Calculated properties

monoclinic GeSiN2O (Cm), -1% biaxial strain parallel to (001); PET-OMat-S (machine-learned potential); V/N: 13 Å³ per atom
cubic AuNb3 (Pm-3n); GGA-PBE; V/N: 18 Å³ per atom; vs lab value: volume 17.66 Å³/atom (diffraction)
Nb2CGe MAX phase (P63/mmc); vdW-DF-cx; V/N: 14 Å³ per atom
trigonal AlTi3HfN3 (P-3m1), -0.5% [0001] uniaxial strain; DFT-LDA; V/N: 11 Å³ per atom
SnGeO2 (P4/nmm); rev-vdW-DF2; V/N: 16 Å³ per atom
tetragonal Sn2RbCsBr6 (P4/mmm), +3% biaxial strain parallel to (100); PET-OMat-S+D3(BJ) (machine-learned potential); V/N: 41 Å³ per atom
CdZnTe2 (Pmn21); PBE+D3; V/N: 31 Å³ per atom
trigonal WSSe (P-3m1); PBE+D3(BJ); V/N: 19 Å³ per atom
monoclinic Nb4Ta2AsP5 (Cm), -2% [010] uniaxial strain; r2SCAN meta-GGA; V/N: 16 Å³ per atom
tetragonal Sb2OSe2 (P4/nmm); PBE+D3(BJ); V/N: 22 Å³ per atom
cubic KCsSiF6 (F-43m), +1.5% [110] uniaxial strain; PET-OMAD-S (machine-learned potential); V/N: 18 Å³ per atom
orthorhombic BaTeF6 (Fdd2), +2% [010] uniaxial strain; PET-OMat-S (machine-learned potential); V/N: 18 Å³ per atom; vs lab value: unstrained BaTeF6 (Fdd2): volume 16.11 Å³/atom (diffraction)
Sc4C2Ge (R3m); DFT-LDA; V/N: 18 Å³ per atom
tetragonal SnTi2PbO6 (P4/mmm), 1.5 GPa; r2SCAN meta-GGA; V/N: 12 Å³ per atom
orthorhombic In3TlPAs3 (Amm2); PET-MAD-S 1.6 (machine-learned potential); V/N: 28 Å³ per atom
VNbC2 (P4/mmm); RPBE; V/N: 10 Å³ per atom
cubic Cd2RhMn (Fm-3m); MACE-MPA-0 (machine-learned potential); V/N: 17 Å³ per atom
wurtzite GaN (P63mc); r2SCAN meta-GGA; V/N: 11 Å³ per atom; vs lab value: volume 11.52 Å³/atom (diffraction)
hcp Co (P63/mmc); GGA-PBEsol; V/N: 10 Å³ per atom; vs lab value: volume 11.07 Å³/atom (diffraction)
tetragonal Bi2CaO6 (P42/mnm); MACE-MPA-0 (machine-learned potential); V/N: 15 Å³ per atom
Pt3Ge2 (Cmcm), -1.2% uniaxial strain along [010]; SevenNet-0 (machine-learned potential); V/N: 17 Å³ per atom; vs lab value: unstrained Pt3Ge2 (Pnma): volume 15.83 Å³/atom (diffraction)
monoclinic Sn2Ge2Se3Te (Pm), -0.75% biaxial strain parallel to (001); rev-vdW-DF2; V/N: 27 Å³ per atom
tetragonal InGaFe6 (P4/mmm), 10 GPa; MACE-MPA-0 (machine-learned potential); V/N: 12 Å³ per atom
TiO2-II (Pbcn); revPBE; V/N: 11 Å³ per atom; vs lab value: TiO2 (P42/mnm): volume 10.39 Å³/atom (diffraction)